Computed values

## cubic CaCu3Sn4O12 (Im-3)
hybrid DFT (HSE06) results
ΔHf: -1.53 eV atom⁻¹

## monoclinic CuC6O4N6H4 (P2_1/c), (010) surface plane
r2SCAN+rVV10 results
surface energy per unit area: 0.20 J m⁻²

## fcc Pb, (100) surface plane
DFT (r2SCAN) results
WF: 3.91 eV
experiment: work function 4.01 eV ((100) face)

## tetragonal Sc2TiN3 (I4/mmm)
DFT (r2SCAN) results
remark: 100% if the elements aren't told apart
surface area fraction of the dominant form on the equilibrium crystal shape: 66 %

## tetragonal Rb2HgO2 (I4/mmm)
DFT (r2SCAN) results
bulk modulus K: 29 GPa

## monoclinic GeTeS (P2_1/c)
DFT (r2SCAN) results
ε_elec from r2SCAN: 8.24

## orthorhombic Ca2Ga3 (Fdd2), (331) surface plane
DFT (r2SCAN) results
remark: on the second side of (331), nearest to Ca
energy barrier for H2 dissociation from the molecularly adsorbed state (r²SCAN): 0.10 eV
r2SCAN transition-state energy for H2 dissociation: -0.01 eV

## cubic Nb2Ir6B (Fm-3m), (111) surface plane
DFT (r2SCAN) results
surface energy per unit area: 2.24 J m⁻²

## rhombohedral ZnSb2Te4 (R-3m)
the single-layer tool (HSE06, on r2SCAN+rVV10's structure) results
Eg (HSE06, freestanding monolayer): 0.63 eV

## tetragonal Tl4SnTe3 (I4/mcm)
r2SCAN+rVV10 results
ΔHf: -0.33 eV atom⁻¹

## Ni4Zn3Si (P4/mmm)
DFT (r2SCAN) results
magnetization M: 0.00 μ_B/atom

## orthorhombic perovskite SrPbO3
hybrid DFT (HSE06) results
computed band gap: 1.42 eV
experiment: band gap 1.76 eV (optical)

## rhombohedral Tl2GeTeO6 (R3)
r2SCAN+rVV10 results
crystal density: 7.15 g/cm3
formation energy ΔEcp relative to the most competing phases: -23 meV per atom
cohesive energy Ec: 4.17 eV atom⁻¹

## monoclinic Ca3GeSi2O9 (C2/c)
DFT (r2SCAN) results
ΔHf: -3.00 eV atom⁻¹

## Mo2SeS3 (P3m1), (0001) surface
r2SCAN+rVV10 results
remark: from the mean of two unlike faces
depth of the conduction band minimum below the vacuum level in semilocal DFT: 4.39 eV
IE (semilocal DFT): 5.19 eV

## monoclinic Na5Zr2F13 (C2/m)
a learned potential, on slabs that it relaxed and DFT didn't results
area-weighted surface energy of the Wulff shape (MLIP-relaxed slabs, no DFT relaxation): 0.467 J m⁻²
Wulff area fraction of the main facet family from slabs relaxed with a machine-learning potential but not with DFT: 23 %
flatness of the Wulff polyhedron based on surface slabs relaxed only with a machine-learned force field: 1.16
Wulff shape elongation (MLIP-relaxed slabs, no DFT relaxation): 1.04
Wulff shape sphericity (MLIP-relaxed slabs, no DFT relaxation): 0.93